First-principles data

Formula, Symmetry, Case, experiment, Functional, Remark, Result
YRh3B2, P6/mmm, "N substituting for B, 1 in 12", -, HSE12s, -, electronic DOS in a window of about ±0.4 eV centered on the Fermi energy 0.291 states/eV per atom
AlB2N2P, P3m1, -, -, r²SCAN+rVV10, -, cell parameter a 2.659 Å; lattice parameter c 20.33 Å
LaNiCuAl2(1 0 0), P4/nmm, 8.4 Å thin film, -, rMS-RPBEl, -, electronic DOS in a window of about ±0.2 eV centered on the Fermi energy 0.689 states/eV per atom
BaPt2Ga2, I4/mmm, -, -, r²SCAN, -, cell parameter a 4.405 Å; lattice parameter c 11.02 Å
CaSn2, R-3m, -, -, GGA-PBEsol, -, atomic volume 30.5 Å3/atom
Al7P5As2, Cm, "In_Al center (site 6 of 7), 1 of 21 replaced", -, GGA-PBEsol, -, substitution energy 0.75 eV
ZrBi, P4/nmm, "(001) surface, 18.8 Å film", -, HSE, -, theoretical band gap 0.00 eV
ZrIr, Cmcm, "(001) surface, 8.6 Å film", -, vdW-DF3-opt2, -, workfunction 4.40 eV
RuRhPt2Al4, P4mm, "Au_Ru center, 1 of 4 replaced", -, optB88-vdW, -, electronic DOS in a window of about ±0.4 eV centered on the Fermi energy 0.349 states/eV per atom
TiTa, P4/nmm, "(100) surface, 11.4 Å film", -, HSE, doubtful: it includes the strain energy of another functional's geometry, surface energy γ 2.04 J m⁻²
SnZrO3, R-3, "sheet, 3 layers", -, HSE, -, theoretical minimum vertical band gap 3.926 eV
half-Heusler HfRhAs, -, "neutral Vac_Hf center, supercell size: 24 atoms, reference: pure elements", -, TM, -, energy of formation 4.64 eV
molybdenum disilicide (MoSi2), Pnma, "Al_Si center (10-fold site), 1 of 16 replaced", -, r²SCAN+D3(BJ)-ATM+SOC, -, electronic DOS in a window of about ±0.4 eV centered on the Fermi energy 0.153 states/eV per atom
Ti5Pt4Pd, P4/mmm, -, -, GGA-PBEsol, -, B0 209 GPa
Heusler HfNi2Al, -, -, -, CHGNet 0.3.0 (machine-learned potential), -, atomic volume 14.0 Å3/atom
Zr2VN2(0 0 1), C2/m, 11.0 Å thin film, -, r²SCAN, -, avg. NN distance rNN 2.058 Å; separation of the film's two opposite outermost atomic planes 9.718 Å; shortest nearest-neighbor distance 1.945 Å
CaPtAl3, Fmm2, -, -, r²SCAN, -, ΘD (elastic) 319.7 K
Y3RhNi(0 1 0), P21/m, 3.9 Å thin film, -, HSE, -, theoretical band gap 0.00 eV
Ni3Sn2Sb2(0 1 0), Cm, 10.1 Å thin film, -, r²SCAN, -, electronic DOS in a window of about ±0.2 eV centered on the Fermi energy 0.496 states/eV per atom
ordered Sc3In0.5Ga0.5, P4/mmm, "Nb_Sc center (next to 4 In and 8 Sc), 1 of 24 replaced", -, HISS, -, electronic DOS in a window of about ±0.4 eV centered on the Fermi energy 1.016 states/eV per atom
Zr2ZnAl, I4/mmm, "(100) surface, 4.3 Å film", -, GGA-PBEsol, -, electronic DOS in a window of about ±0.2 eV centered on the Fermi energy 1.727 states/eV per atom
CsNaHgTe2, C2/m, -, -, HSE, -, theoretical widest gap in the density of states around EF 2.439 eV; theoretical energy gap between occupied and unoccupied states 2.439 eV
Pb3SSeTe, P3m1, "Br_Se center (site 2 of 2), 1 of 6 replaced", -, LDA, doubtful: it includes the strain energy of another functional's geometry, substitution energy -0.33 eV
RuIrO4, Cmmm, -, -, GGA-PBEsol, -, electronic DOS in a window of about ±0.4 eV centered on the Fermi energy 0.493 states/eV per atom
mercury sulfide (HgS), Cmc21, -, HgS (F-43m): volume = 25.05 Å³/atom (diffraction), Stillinger-Weber (force field), -, atomic volume 25.1 Å3/atom
WAl4, Cm, -, -, HSE, -, electronic DOS in a window of about ±0.4 eV centered on the Fermi energy 0.250 states/eV per atom
SrCuGe, I41md, "(100) surface, 8.6 Å film", -, PET-OMat-S (machine-learned potential), -, surface energy γ 0.78 J m⁻²
ordered GeSe0.5Te0.5, -, "ultrathin sheet, +0.75% in-plane biaxial strain", -, vdW-DF-cx, doubtful, valence band maximum below the vacuum level 4.37 eV
Hf3Co7Ni2, C2/m, -, -, GGA-PBEsol, -, electronic DOS in a window of about ±0.4 eV centered on the Fermi energy 1.215 states/eV per atom; spin polarization around the Fermi energy -27.65 %; maximum spin magnetic moment on a single atom 0.880 Bohr magnetons
NaCeSe2, R-3m, -, "a = 4.303 Å (α-NaFeO2 type, hexagonal axes)", GGA-PBEsol, -, cell parameter a 4.234 Å; lattice parameter c 20.58 Å
YPd2Sb, P63/mmc, -, -, r²SCAN, -, cell parameter a 4.530 Å; lattice parameter c 9.097 Å; crystal density 8.702 g/cm3; avg. NN distance rNN 2.803 Å; shortest nearest-neighbor distance 2.738 Å
CsMnVCl6, P312, "(11-20) surface, 6.3 Å film", -, GGA-PBEsol, -, magnetization M 0.78 μB per atom